According to vdW-DF2, Cu₂CrSiSe₄ in Pmn2₁ (+3.6% equibiaxial strain in (100), other strain components zero) has a net magnetic moment μ of 0.5 Bohr magnetons per atom.
According to DFT-LDA, WMn₂Zn in P4/mmm has a net magnetic moment μ of 0.4 Bohr magnetons per atom.
According to v2-sregTM, C15 HfCo₂ has a net magnetic moment μ of 0.6 Bohr magnetons per atom.
According to DFT-LDA, Cs4CrSe4 in I-42m has a net magnetic moment μ of 0.2 Bohr magnetons per atom.
According to r2SCAN meta-GGA, C₄H₁₂Br₄FeP in F4̄3m (at 2 GPa) has a net magnetic moment μ of 0.2 Bohr magnetons per atom.
At the r2SCAN meta-GGA level, Cu₄CoAl₅ in P4/mmm shows a net magnetic moment μ of 0.1 Bohr magnetons per atom.
According to DFT (PBEsol), Fe₃CoPtNi₇ in Pmmm (+1% equibiaxial strain in (001), other strain components zero) has a net magnetic moment μ of 1.3 Bohr magnetons per atom.
According to r2SCAN meta-GGA, MnSbS₂Br in C2/m (-1% (001) biaxial strain) has a net magnetic moment μ of 1.0 Bohr magnetons per atom.
According to PBEsol+SOC, CoInAlSe₄ in I4̄ has a net magnetic moment μ of 0.4 Bohr magnetons per atom.
At the DFT-LDA level, FeZn₂ in I4/mmm (magnetic moments in a 120° spiral) shows a net magnetic moment μ of 0.0 Bohr magnetons per atom.
According to N12, CrPt₇ in I4/mmm (uniaxial strain ε = -3% along [001]) (remark: doubtful) has a net magnetic moment μ of 0.3 Bohr magnetons per atom.
According to r2SCAN meta-GGA, shandite-type Co₃Sn₂S₂ has a net magnetic moment μ of 0.1 Bohr magnetons per atom. In experiments on it, the saturation moment per atom is 0.1412 μB (single crystal, 50 K, saturation magnetisation from M-H loop).
According to r2SCAN+SOC, CaCuFeP₂ in I4̄m2 (remark: not the ground state) has a net magnetic moment μ of 0.4 Bohr magnetons per atom.
According to HSE06 hybrid DFT, Sr₃IrO₆ in Fm3̄m has a net magnetic moment μ of 0.3 Bohr magnetons per atom.
According to rMS-RPBEl, TiMn₂Se₆ in P3̄m1 (at 4 GPa) has a net magnetic moment μ of 0.7 Bohr magnetons per atom.
At the DFT (PBEsol) level, LuCu₆N₈ in Fm3̄m (cell parameters taken from LuCu₆O₈) shows a net magnetic moment μ of 0.2 Bohr magnetons per atom.